Calculations on anorpiment (As2S3) in P-1 with r2SCAN+D3(BJ) yield an a of 5.768 angstrom, a length of lattice vector b of 8.784 angstrom and a lattice parameter c of 10.26 angstrom. When it is measured, a = 5.758, b = 8.717, c = 10.268 Å (single crystal, single-crystal X-ray diffraction, on the paper's own axes).
With DFT (r2SCAN), we obtain for Ag substituting for Rh (next to 8 Cu and 4 Rh) in Rh3Cu4 in I4/mmm (16.7% Ag) an a of 2.715 angstrom, a lattice parameter c of 24.20 angstrom, an average nearest-neighbor distance at the 12-coordinate dopant site of 2.658 angstrom and a relative change in mean atomic volume of 1.582 %.
Calculations on CeAgPb in P6_3mc with DFT-PBEsol yield an a of 4.849 angstrom, a lattice parameter c of 7.411 angstrom, a mass density of 10.02 g/cm3, a mean nearest-neighbour (NN) spacing of 2.960 angstrom and a shortest interatomic distance d_min of 2.864 angstrom.
With DFT (r2SCAN), we obtain for a Pb atom occupying a Sn lattice site in La2YSn in P4/mmm (25% Pb doping) an a of 4.864 angstrom, a lattice parameter c of 5.216 angstrom, an average nearest-neighbor distance at the 12-coordinate dopant site of 3.554 angstrom and a relative change in mean atomic volume of 0.467 %.
Calculations on Co2ZnAl3 in P4/mmm with DFT (r2SCAN) yield an a of 2.908 angstrom, a lattice parameter c of 8.875 angstrom, a mass density of 5.846 g/cm3, a mean nearest-neighbour (NN) spacing of 2.478 angstrom and a shortest interatomic distance d_min of 2.419 angstrom.
With DFT (r2SCAN), we obtain for a Fe atom occupying a Ni lattice site in SrNi2F6 in P-31m (substituted fraction x = 1/6) an a of 5.275 angstrom, a lattice parameter c of 5.212 angstrom, an average nearest-neighbor distance at the 6-coordinate dopant site of 2.063 angstrom and a relative change in mean atomic volume of 0.999 %.
Calculations on Fr2RbLuF6 in Fm-3m with hybrid DFT (HSE06) yield an a of 9.725 angstrom, a mass density of 5.925 g/cm3, a mean nearest-neighbour (NN) spacing of 2.460 angstrom and a shortest interatomic distance d_min of 2.139 angstrom.
Calculations on Mn2FeCo in Cm with DFT-PBEsol yield an a of 8.854 angstrom, a length of lattice vector b of 2.432 angstrom, a lattice parameter c of 4.249 angstrom, a mass density of 9.299 g/cm3, a mean nearest-neighbour (NN) spacing of 2.385 angstrom and an average distance from Co to its 12 nearest neighbors of 2.421 angstrom.
With DFT (r2SCAN), we obtain for MnIr4 in I4/m (remark: not the ground state) an a of 6.042 angstrom, a lattice parameter c of 3.848 angstrom, a mass density of 19.47 g/cm3, a mean nearest-neighbour (NN) spacing of 2.680 angstrom and an average distance from Mn to its 12 nearest neighbors of 2.712 angstrom.
With DFT (r2SCAN), we obtain for BaCuSi in P4/nmm an a of 4.186 angstrom and a lattice parameter c of 9.817 angstrom.
Calculations on an In atom occupying a Ti lattice site (15-fold site) in Ti5Si3 (pentatitanium trisilicide) in P6_3/mcm (substituted fraction x = 1/20) with DFT (r2SCAN) yield an a of 7.458 angstrom, a lattice parameter c of 5.139 angstrom, an average nearest-neighbor distance at the 15-coordinate dopant site of 3.062 angstrom and a relative change in mean atomic volume of 0.912 %.
With hybrid DFT (HSE06), we obtain for HgZnTe2 in P1 an a of 4.478 angstrom, a length of lattice vector b of 7.360 angstrom and a lattice parameter c of 11.88 angstrom.
Calculations on SrPt3P in C2/m with DFT (r2SCAN) yield an a of 8.252 angstrom, a length of lattice vector b of 8.252 angstrom and a lattice parameter c of 5.416 angstrom.
Calculations on NaHf2N3 in P-3m1 with DFT (r2SCAN) yield an a of 3.238 angstrom and a lattice parameter c of 8.315 angstrom.
With DFT (r2SCAN), we obtain for a Li atom occupying a Mn lattice site in L12 MnPt3 (substituted fraction x = 1/8) an a of 3.901 angstrom, an average nearest-neighbor distance at the 12-coordinate dopant site of 2.748 angstrom and a relative change in mean atomic volume of -0.608 %.
With DFT (r2SCAN), we obtain for Pb substituting for Pd (11-fold site) in hexagonal Pd2Ge in P-62m (5.56% Pb) an a of 6.756 angstrom, a lattice parameter c of 3.544 angstrom, an average nearest-neighbor distance at the 11-coordinate dopant site of 2.973 angstrom and a relative change in mean atomic volume of 3.534 %.
With DFT (r2SCAN), we obtain for an In atom occupying a Zn lattice site (next to 1 S and 3 Te) in CdZn3S2Te2 in R3m (substituted fraction x = 1/12) an a of 4.176 angstrom, a lattice parameter c of 41.43 angstrom, an average nearest-neighbor distance at the 4-coordinate dopant site of 2.710 angstrom and a relative change in mean atomic volume of 2.959 %.
Calculations on LaCoGe2Si in Fmm2 with DFT (r2SCAN) yield an a of 6.087 angstrom, a length of lattice vector b of 6.093 angstrom, a lattice parameter c of 9.688 angstrom, a mass density of 6.862 g/cm3, a mean nearest-neighbour (NN) spacing of 2.459 angstrom and an average distance from Ge to its 2 nearest neighbors of 2.369 angstrom.
With hybrid DFT (HSE06), we obtain for CdHg2ZnS4 in P3m1 an a of 4.087 angstrom, a lattice parameter c of 13.45 angstrom, a mass density of 6.036 g/cm3, a mean nearest-neighbour (NN) spacing of 2.478 angstrom and a shortest interatomic distance d_min of 2.347 angstrom.
With DFT (r2SCAN), we obtain for Cd substituting for Ga (site 2 of 7) in Ga7AlP4As4 in R3m (14.3% Cd) an a of 3.924 angstrom, a lattice parameter c of 79.10 angstrom, an average nearest-neighbor distance at the 4-coordinate dopant site of 2.629 angstrom and a relative change in mean atomic volume of 2.252 %.
With DFT (r2SCAN), we obtain for Engel's salt (KMgH9C2O10) an a of 5.304 angstrom, a length of lattice vector b of 6.663 angstrom and a lattice parameter c of 6.984 angstrom.
With DFT (r2SCAN), we obtain for Si substituting for Sb in Y8Sb3Te4S in R-3m (1 in 6) an a of 8.577 angstrom, a lattice parameter c of 21.33 angstrom, an average nearest-neighbor distance at the 6-coordinate dopant site of 2.833 angstrom and a relative change in mean atomic volume of -0.871 %.
Calculations on an In atom occupying a Tl lattice site in Tl2AlF5 in Cmcm (substituted fraction x = 1/8) with hybrid DFT (HSE06) yield an a of 9.301 angstrom, a length of lattice vector b of 9.267 angstrom, a lattice parameter c of 7.363 angstrom, an average nearest-neighbor distance at the 10-coordinate dopant site of 3.108 angstrom and a relative change in mean atomic volume of 4.021 %.
With DFT (r2SCAN), we obtain for a Se atom occupying a P lattice site (site 5 of 8) in In5Ga3P8 in Cm (substituted fraction x = 1/24) an a of 7.064 angstrom, a length of lattice vector b of 4.076 angstrom, a lattice parameter c of 26.73 angstrom, an average nearest-neighbor distance at the 4-coordinate dopant site of 2.701 angstrom and a relative change in mean atomic volume of 1.234 %.
Calculations on Fe6AlSi5 in Immm with DFT-PBEsol yield an a of 3.896 angstrom, a length of lattice vector b of 5.511 angstrom, a lattice parameter c of 11.68 angstrom, a mass density of 6.652 g/cm3, a mean nearest-neighbour (NN) spacing of 2.366 angstrom and a shortest interatomic distance d_min of 2.358 angstrom.
Calculations on a Ge atom occupying a Sn lattice site in Pb4SnSeTe4 in R-3m (substituted fraction x = 1/4) with DFT (r2SCAN) yield an a of 4.532 angstrom, a lattice parameter c of 55.55 angstrom, an average nearest-neighbor distance at the 6-coordinate dopant site of 3.079 angstrom and a relative change in mean atomic volume of -0.869 %.
With DFT (r2SCAN), we obtain for SrMg6Ag2 in P4/mmm (remark: doubtful: the k-mesh, or the interpolation on it, may be too coarse) an a of 4.464 angstrom and a lattice parameter c of 10.74 angstrom.
Calculations on a Zn atom occupying a Ru lattice site in Ba2LaRuO6 in R-3 (substituted fraction x = 1/4) with DFT (r2SCAN) (remark: not the ground state) yield an a of 6.068 angstrom, a lattice parameter c of 14.69 angstrom, an average nearest-neighbor distance at the 6-coordinate dopant site of 2.027 angstrom and a relative change in mean atomic volume of -0.481 %.
Calculations on Pt4AgCu5 in P4/mmm with DFT (r2SCAN) yield an a of 2.761 angstrom, a lattice parameter c of 17.88 angstrom, a mass density of 14.69 g/cm3, a mean nearest-neighbour (NN) spacing of 2.636 angstrom and a shortest interatomic distance d_min of 2.618 angstrom.
With DFT (r2SCAN), we obtain for KICl2 (potassium dichloroiodate(I)) in P6_3/mmc an a of 4.970 angstrom, a lattice parameter c of 15.55 angstrom, a mass density of 2.365 g/cm3, a mean nearest-neighbour (NN) spacing of 2.717 angstrom and a shortest interatomic distance d_min of 2.570 angstrom.
With DFT (r2SCAN), we obtain for a vanadium atom occupying a Si lattice site (site 2 of 3) in orthorhombic barium disilicide (substituted fraction x = 1/16) an a of 8.936 angstrom, a length of lattice vector b of 6.834 angstrom, a lattice parameter c of 11.57 angstrom, an average nearest-neighbor distance at the 3-coordinate dopant site of 2.614 angstrom and a relative change in mean atomic volume of -0.291 %.
Calculations on MnFe2PtCo2 in P2/m with DFT (r2SCAN) yield an a of 4.153 angstrom, a length of lattice vector b of 2.976 angstrom, a lattice parameter c of 6.520 angstrom, a mass density of 10.43 g/cm3, a mean nearest-neighbour (NN) spacing of 2.466 angstrom and an average distance from Pt to its 14 nearest neighbors of 2.751 angstrom.